{"formula": "SrCa2In2N4", "sg": "Cm", "xc": "DFT (r2SCAN)", "maximum local magnetic moment [μ_B]": 0.25, "net magnetization [T]": 0.00, "abs((N_↑ − N_↓)/(N_↑ + N_↓)) at EF [%]": 0.00, "energy change from FM to the most stable non-FM ordering [meV per magnetic atom]": -38}
{"formula": "pyrochlore Cd2Os2O7", "observed": "ordered moment 0.59 μB (for Os, by neutron diffraction)", "xc": "hybrid DFT (HSE06)", "maximum local magnetic moment [μ_B]": 1.27, "net magnetization [T]": 0.00, "energy change from FM to the most stable non-FM ordering [meV per magnetic atom]": -179}
{"formula": "FeOsO4", "sg": "P-421m", "xc": "DFT (r2SCAN)", "maximum local magnetic moment [μ_B]": 3.72, "net magnetization [T]": 0.00, "energy change from FM to the most stable non-FM ordering [meV per magnetic atom]": -83}
{"formula": "HgReCl6", "sg": "No. 146", "xc": "r²SCAN+rVV10", "maximum local magnetic moment [μ_B]": 1.74, "net magnetization [T]": 0.00, "energy change from FM to the most stable non-FM ordering [meV per magnetic atom]": -41}
{"formula": "Mn8Si", "sg": "No. 11", "xc": "DFT (r2SCAN)", "maximum local magnetic moment [μ_B]": 3.78, "net magnetization [T]": 0.11, "abs((N_↑ − N_↓)/(N_↑ + N_↓)) at EF [%]": 34, "energy change from FM to the most stable non-FM ordering [meV per magnetic atom]": -213}
{"formula": "Ag5(BF4)2F4", "sg": "No. 2", "xc": "DFT (r2SCAN)", "remark": "the magnetic order is undecided", "maximum local magnetic moment [μ_B]": 0.49, "net magnetization [T]": 0.05, "energy change from FM to the most stable non-FM ordering [meV per magnetic atom]": -2}
{"formula": "ZrTiVMn3", "sg": "No. 164", "xc": "DFT (r2SCAN)", "maximum local magnetic moment [μ_B]": 2.67, "net magnetization [T]": 0.43, "abs((N_↑ − N_↓)/(N_↑ + N_↓)) at EF [%]": 14}
{"formula": "EuPtTiTe5", "sg": "No. 11", "xc": "DFT (r2SCAN)", "remark": "the magnetic order is undecided", "maximum local magnetic moment [μ_B]": 6.86, "net magnetization [T]": 0.34, "abs((N_↑ − N_↓)/(N_↑ + N_↓)) at EF [%]": 45, "energy change from FM to the most stable non-FM ordering [meV per magnetic atom]": 0.0}
{"formula": "YTiO3", "sg": "No. 9", "observed": "YTiO3 (Pnma): ordered moment 0.77 μB (powder, for Ti, low temperature, neutron diffraction); YTiO3 (phase not stated): saturation moment per atom 0.168 μB (4.2 K, b and c are easy axes, magnetization)", "xc": "r²SCAN+U", "maximum local magnetic moment [μ_B]": 0.66, "net magnetization [T]": 0.00, "energy change from FM to the most stable non-FM ordering [meV per magnetic atom]": -4}
{"formula": "V2ZnSn2", "sg": "No. 27", "xc": "DFT (r2SCAN)", "maximum local magnetic moment [μ_B]": 2.08, "net magnetization [T]": 0.00, "abs((N_↑ − N_↓)/(N_↑ + N_↓)) at EF [%]": 0.00}
{"formula": "TaFe2As3", "sg": "No. 38", "xc": "r²SCAN+rVV10", "maximum local magnetic moment [μ_B]": 2.42, "net magnetization [T]": 0.00, "abs((N_↑ − N_↓)/(N_↑ + N_↓)) at EF [%]": 0.00, "energy change from FM to the most stable non-FM ordering [meV per magnetic atom]": -72}
{"formula": "CrNb5WO4", "sg": "No. 123", "xc": "DFT (r2SCAN)", "maximum local magnetic moment [μ_B]": 3.02, "net magnetization [T]": 0.00, "abs((N_↑ − N_↓)/(N_↑ + N_↓)) at EF [%]": 0.00, "energy change from FM to the most stable non-FM ordering [meV per magnetic atom]": -49}